Calculated properties

| Compound | Symmetry | System | measured | Method | Remark | Result |
|---|---|---|---|---|---|---|
| cubic Ti3SnO8 | P-43m | - | - | r2SCAN | without LO-TO splitting | highest-frequency Γ mode without LO–TO splitting 785 cm⁻¹ |
| hexagonal ZrTa2SiC2 | P6_3mc | - | - | r2SCAN | - | mean atomic volume 14 Å³/atom |
| monoclinic SrAl4O7 | C2/c | +1% uniaxial strain parallel to [010] | SrAl4O7 (C2/c): optical gap = 5.11 eV (powder, doped with 15% Dy3+, combustion synthesis, UV absorption) | r2SCAN | - | calculated electronic band gap 4.4 eV |
| CaAl2S4 | Cccm | - | CaAl2S4 (Fddd): optical gap = 4.83 eV (at 13 K, by optical absorption, on a single crystal) | HSE06 | - | calculated electronic band gap 4.9 eV |